DFT results

According to GGA-PBEsol, tetragonal TiCo2 (space group I41/amd, No. 141) has a magnetic moment of 0.04 μB/atom.
At the GGA-PBEsol level, orthorhombic ordered Cd0.6Hg0.4S (space group Imm2, No. 44) (remark: doubtful: the gap is so narrow that the bands may be inverted) shows an electron effective mass of 0.04 m_e.
At the GGA-PBEsol level, orthorhombic Ta5TiGa2C2 (space group Amm2, No. 38) shows an elastic Debye temperature of 391.6 K.
According to HSE, monoclinic Ca2WTiO6 (space group C2/m, No. 12) (remark: without LO-TO splitting) has a highest zone-center phonon of 771 cm-1.
At the r²SCAN level, high-temperature V3O5 shows a magnetic moment of 0.62 μB/atom.
At the WC level, TaWN2 (space group P-3m1) shows a volume of 10.4 Å³/atom.
At the GGA-PBEsol level, YCo3 (space group R-3m) (+0.8% uniaxial strain along [0001]) shows a lattice constant a of 4.888 Å, a lattice constant c of 24.23 Å, a density of 7.917 g/cm³, a mean distance to the nearest neighbour of 2.517 Å, a shortest distance from Co to its first shell of neighbours of 2.402 Å and a longest distance from Co to its first shell of neighbours of 2.512 Å. In the lab, unstrained YCo3 (PuNi3 type, R-3m) shows a = 5.004, c = 24.36 Å (powder, Debye-Scherrer X-ray diffraction).
At the DFT-LDA level, tetragonal Mn8Co10NiPd (space group I4/mmm, No. 139) (+2.4% equibiaxial strain in (001)) shows a magnetic moment of 1.62 μB/atom.
According to HSE12, hexagonal Mn3Sn (space group P63/mmc, No. 194) has a magnetic moment of 3.13 μB/atom.
At the GGA-PBEsol level, trigonal Ti3Si5C8 (space group P3m1, No. 156) (using the Zr3Si5C8 cell parameters) shows a hole mass (harmonic mean over directions) of 0.660 m_e.
At the GGA-PBEsol level, gamma-MoC (space group P-6m2, No. 187) shows a bulk modulus of 373 GPa.
At the HISS level, tetragonal Mn4FePtNi4 (space group P4mm, No. 99) shows a calculated band gap of 0.00 eV.
According to rev-vdW-DF2, SiCl3 (space group R-3) (at 1 GPa) has an onset of strong absorption (10 per μm) of 5.096 eV, a reflectance at 589 nm of 9.843 %, a refractive index at 589 nm of 1.914, an extinction coefficient at 589 nm of 0.000, a refractive index at 193 nm of 2.262 and an extinction coefficient at 193 nm of 0.469.
According to SevenNet-0 (machine-learned potential), HfZrCdC (space group Amm2) has a volume of 17.8 Å³/atom.
According to rVV10, monoclinic MnBr2 (space group C2/m, No. 12) has a bulk modulus of 24 GPa. As measured, MnBr2 (P-3m1) has a bulk modulus of 18.7 GPa.
According to r²SCAN, kesterite Cu2ZnGeS4 (space group I-4) (-1% uniaxial strain along [110]) has an onset of strong absorption (10 per μm) of 1.839 eV, a reflectance at 589 nm of 29.91 %, a refractive index at 589 nm of 3.074, an extinction coefficient at 589 nm of 0.973, a refractive index at 193 nm of 2.797 and an extinction coefficient at 193 nm of 1.444. In experiments on unstrained Cu2ZnGeS4 (I-4), the refractive index is 2.65 (at 886 nm, variable-angle spectroscopic ellipsometry).